* Mg2Ga (space group No. 194): r²SCAN formation enthalpy 0.0 eV/atom [observed: Mg2Ga (P-62c): formation enthalpy = -35.1 kJ/mol (referred to solid Mg and solid Ga)]
* beta-Mn-type Mo3Al2C, Nb_Mo defect, substitution level 1/12: MGGAC (remark: doubtful: the cells may differ in a second way, such as a distortion that only some of them made, so their differences needn't come from the stated change) DOS within ~0.4 eV of EF 0.565 states/eV per atom
* Ni2P2O7 (space group C2/m), neutral O vacancy (site 3 of 3), 33-atom cell: DFT-LDA (remark: not the ground state) total magnetic moment per cell 12 μ_B, maximum site-projected spin moment 1.615 μ_B
* orthorhombic Cu2MnGeS4: r²SCAN maximum site-projected spin moment 4.306 μ_B [observed: ordered moment = 4.3 μB (for Mn, neutron diffraction)]
* MnCo2Al (space group Fm-3m), Sb substituting for Co, 1 in 16: GGA-PBEsol unit-cell edge length a 5.697 Å, doped-site bond distance d_avg, averaged over the 8 nearest neighbours 2.603 Å, volumetric strain based on volume per atom 3.897 %
* MgLaAg (space group No. 189): PET-OMat-S (machine-learned potential) V/N 26 Å^3/atom
* RhPt4Al5(101) surface (space group No. 83), 8.5 Å thick: r²SCAN mean nearest-neighbour distance 2.485 Å, distance between the top and bottom atomic planes of the slab 7.590 Å, shortest nearest-neighbor distance 2.433 Å
* Hf2TaNi (space group P4/mmm), (110) surface, 13.2 Å film: vdW-DF3-opt1 DOS within ~0.2 eV of EF 0.956 states/eV per atom
* Mg4Zn3(0001) surface (space group No. 176), 9.2 Å thick: PBEsol+D3(BJ) DOS within ~0.2 eV of EF 0.357 states/eV per atom
* YScSe2(11-20) surface (space group No. 160), 9.6 Å thick: HSE DOS within ~0.2 eV of EF 0.438 states/eV per atom
* WIr8 (space group No. 139): DFT-LDA DOS within ~0.2 eV of EF 0.758 states/eV per atom
* YAl6 (space group No. 125), neutral Y_i defect, aluminum-rich, 28 atoms/cell: vdW-DF-C09 (remark: doubtful: it includes the strain energy of another functional's geometry) E_form 0.9 eV
* Ti5Ru3(110) surface (space group No. 123), 10.8 Å thick: r2SCAN+SOC computed energy gap 0.0 eV
* Ca3Mg2Ga (space group No. 12), Cd_Ga defect, substitution level 1/6: DFT-LDA DOS within ~0.4 eV of EF 0.714 states/eV per atom
* Ti2MnIr2NiAl2 (space group P-4m2), Ru substituting for Ir (site 1 of 2), 1 in 8: optB88-vdW (remark: doubtful: it includes the strain energy of another functional's geometry) energy of substitution 0.7 eV
* HgZn2S3 (space group No. 146), As_S defect (site 2 of 4), substitution level 1/24: DFT-LDA (remark: doubtful: it includes the strain energy of another functional's geometry) energy of substitution 2.3 eV
* TaMnPd6 (space group No. 123), Hf_Ta defect, substitution level 1/4: BEEF-vdW DOS within ~0.4 eV of EF 0.483 states/eV per atom, spin polarisation near the Fermi level 17.49 %, total magnetic moment per cell 17.8 μ_B, maximum site-projected spin moment 4.010 μ_B
* Cs2IrCl4Br2 (space group I4/mmm): GGA-PBEsol K0 12 GPa
* Zr5Mo(110) surface (space group No. 123), 7.0 Å thick: r²SCAN surface formation energy 1.6 J m⁻²
* Fr2TaOCl5 (space group I4mm): HSE V/N 33 Å^3/atom
* Cu2HfP2 (space group No. 12): HSE03 computed energy gap 0.0 eV
* Sc2HfZrIr2Co2 (space group No. 115): PET-OMat-S (machine-learned potential) energy of mixing ΔE_mix (reference states: ScHfIrCo and ScZrIrCo, both in space group F-43m) 0.367 meV/atom
* Y3GeTe2 (space group Immm), (100) surface, 8.4 Å film: DFT-LDA DOS within ~0.2 eV of EF 0.531 states/eV per atom
* Ta2Mn(001) surface (space group No. 139), 14.5 Å thick: HSE work function 4.4 eV
* Pd5AuIn6 (space group No. 10), neutral C_i defect, 24-atom simulation cell: r2SCAN-L DOS within ~0.4 eV of EF 0.288 states/eV per atom
* MnFe5Al6(010) surface (space group No. 65), 6.1 Å thick: GGA-PBEsol work function 4.8 eV
* La2Ag4InGa3 (space group No. 115): HISS DOS within ~0.4 eV of EF 0.480 states/eV per atom
* CaMg5Sc4 (space group No. 123), La_Sc defect (next to 8 Mg and 6 Sc), substitution level 1/16: HSE DOS within ~0.4 eV of EF 0.752 states/eV per atom
* Ni2CuAl4 (space group No. 38): HSE DOS within ~0.2 eV of EF 0.251 states/eV per atom
* HfSe4 (space group No. 124): HSE computed energy gap 0.0 eV
* TlCO2H(001) surface (space group No. 52), 11.7 Å thick: WC ionization potential (IP) 6.2 eV
* Ta3Mo5(100) surface (space group No. 107), 4.5 Å thick: HSE (remark: doubtful: it includes the strain energy of another functional's geometry) surface formation energy 3.1 J m⁻²